Calculations on HfMoN₂ (P6̄) with r2SCAN (remark: doubtful: it includes the strain energy of another functional's geometry) yield an enthalpy of formation of -1.2 eV atom⁻¹.

With PBEsol, we obtain for the (001) surface of C54 TiSi2 (Fddd) (6.4 Å film) a specific surface energy of 2.2 J/m^2.

In experiments on PbSe0.5Te0.5 (alloy, Fm-3m), the band gap is 0.3 eV (300 K, optical gap). Calculations on Pb2SeTe (R-3m) with PBE yield a calculated widest gap in the density of states around EF of 0.618 eV and a calculated ε(lowest unoccupied) − ε(highest occupied) of 0.618 eV.

With PBE+D4, we obtain for a 2D sheet of SbGaSe₂Te (R3m) (1 layer) (remark: doubtful) a VBM depth below vacuum of 4.5 eV.

With PBE, we obtain for the WMoN (100) surface (I4̄m2) (6.3 Å film) a calculated VBM–CBM gap of 0.0 eV.

With rVV10, we obtain for the TaVP₂ (100) surface (Imm2) (9.6 Å film) a density of electronic states g(E) within roughly 0.2 eV on either side of the Fermi level of 0.680 states/eV per atom.

With PBEsol, we obtain for a neutral C monovacancy (site 4 of 4) in SnC (P6₃mc) (48-atom cell) a mean outward NN displacement Δr around the defect of -0.101 angstrom and a maximum displacement of a host atom from its unrelaxed position of 0.113 angstrom.

With PET-OMat-S (machine-learned potential), we obtain for the WGeSi (100) surface (I4mm) (6.6 Å film) a specific surface energy of 2.2 J/m^2.